Computed values

| compound | symmetry | case | experiment | functional | result |
|---|---|---|---|---|---|
| BiK2SbO6 | R3 | -1.5% biaxial strain in the (10-10) plane | - | MACE-MPA-0 (machine-learned potential) | volume 17 Å3/atom |
| AuNaC2N2 | R-3 | at 10 GPa | - | optB88-vdW | theoretical minimum direct band gap 0.198 eV |
| MoP | P63/mmc | - | MoP (P-6m2): volume 14.35 Å³/atom (diffraction) | GGA-PBEsol | volume 14 Å3/atom |
| wurtzite AlN | P63mc | at 9 GPa | - | GGA-PBE | hole eff. mass (directional harmonic avg.) 0.674 m₀ |